ZnO(10-10) slab, 14.2 Å thick by HSE06@PBE → calculated band gap 2.43 eV [experiment: bulk ZnO (P63mc): band gap 3.2 eV (bulk)]
HfRh3 (space group Pm-3m), (111) surface, 9.0 Å film by DFT-r2SCAN → calculated band gap 0.00 eV [experiment: bulk HfRh3 (Cu3Au type, Pm-3m): band gap 0 eV (a metal, no gap)]
ScSnGeSbSe5 (space group P3m1) by DFT-r2SCAN → calculated band gap 0.64 eV
ordered GaP₀.₅Sb₀.₅, slab model of the (11-20) surface, ≈8-Å-thick layer, film plane {110} in the underlying cubic frame, outermost Sb exchanged for As by DFT-HSE06 → calculated band gap 1.59 eV
GeTiO₄ (space group Pmmm, orthorhombic) by HSE06+D3(BJ) → calculated band gap 3.13 eV
NaCl-type LaTe by PBE+D3(BJ) → calculated band gap 0.00 eV [experiment: band gap 0 eV (NaCl type, a metal, no gap)]
β-Si₃N₄ by DFT-r2SCAN → calculated band gap 4.97 eV [experiment: Si3N4 (amorphous): band gap 5.0 eV (approximate value)]
Zr2TiSnN4Cl4 (space group Fmm2), sheet, 1 layer by DFT (LDA) → calculated band gap 1.29 eV
AlN by HSE06@PBE → calculated band gap 5.54 eV [experiment: band gap 6.2 eV (wurtzite, 300 K, direct)]
PtPdSi₂(010) slab (space group Pmc2₁, orthorhombic), 17.8 Å thick by DFT (LDA) → calculated band gap 0.00 eV
TiIrSi₂(001) slab (space group P2₁/m, monoclinic), 12.0 Å thick by DFT (LDA) → calculated band gap 0.00 eV
ScSbSeTe2 (space group R3m), sheet, 3 layers by HSE03 → calculated band gap 0.00 eV
Ge(001) slab, H-terminated 13.0 Å slab by HSE03 → calculated band gap 1.23 eV
α-cristobalite GeO₂(001) slab, 7.3 Å thick by HSE06@PBE → calculated band gap 3.72 eV [experiment: bulk GeO2 (rutile, P42/mnm): band gap 4.6 eV (single crystal, spectroscopic ellipsometry)]
nitratine (NaNO3) (space group R-3c) by AM05 → calculated band gap 3.05 eV
ordered Mg₀.₇₅Zn₀.₂₅O (space group Pm-3m, cubic) by GW (G0W0@PBE) → calculated band gap 4.46 eV
ordered Mg₀.₂₅Cd₀.₂₅Zn₀.₅Se (space group Pm, monoclinic) by HSE06@PBE → calculated band gap 1.98 eV
InSb, slab model of the (100) surface, thickness ≈ 12 Å, N substituted for the outermost Sb by DFT (LDA) → calculated band gap 0.00 eV
Pb₂AlTaO₆ (space group Fm-3m, cubic) by HSE06@PBE → calculated band gap 3.73 eV
phenacite-type Ge₃N₄(0001) slab, 4.7 Å thick by DFT-PBE → calculated band gap 0.33 eV
rutile-type PdF₂(001) slab (space group P4₂/mnm, tetragonal), 8.7 Å thick by DFT-PBE → calculated band gap 0.00 eV
Hg₂MnReO₆ (space group Fm-3m, cubic) by DFT-PBE (remark: not the ground state) → calculated band gap 0.00 eV
Sn3PbSe2Te2 (space group I4/mmm) by DFT (LDA) → calculated band gap 0.00 eV
HfVN₂(11-20) slab (space group P-6m2, hexagonal), 7.1 Å thick by DFT-r2SCAN → calculated band gap 0.00 eV